DFT results

| Compound | Symmetry | Case | observed | Functional | ΔHf [eV per atom] |
|---|---|---|---|---|---|
| Hf3Zr3Os4Hg3 | R3m | - | - | r2SCAN | -0.32 |
| La2ZnNiO6 | P21/c, no. 14 | - | - | r²SCAN+U | -2.55 |
| CrRuRh2InAs12 | P-1, no. 2 | - | - | r2SCAN | -0.35 |
| B3As2P | Cc | - | - | r2SCAN | -0.22 |
| Ag8CdAl6TcF32 | P-1, no. 2 | - | - | r2SCAN | -2.71 |
| MgZn2O3 | P63mc | - | - | HSE06 | -1.93 |
| PtGe2O6 | Pbcn | - | - | r2SCAN | -1.36 |
| CrIn2SnAs4 | I-42m, no. 121 | - | - | HSE06+D3 | -0.17 |
| FeSi-type PtGa | - | - | formation enthalpy -114.6 kJ/mol (298 K, direct synthesis calorimetry) | PBEsol | -0.66 |
| LuAlTeS2 | P-3m1 | - | - | HSE06+D3 | -1.47 |
| AgMnF6 | P-1, no. 2 | - | - | HSE06 | -1.95 |
| Ba8V7O22 | C2/m, no. 12 | - | - | r²SCAN+U | -2.96 |
| ScHf2NbC3N | R3m, no. 160 | - | - | r2SCAN | -1.25 |
| Cu16Zn8InSn7Te7Se24Cl | Cm | - | - | HSEsol | -0.48 |
| TiTaB2 | Amm2 | - | - | r2SCAN | -0.92 |
| Ca3SbN | Pm-3m | no spin | - | r2SCAN | -1.30 |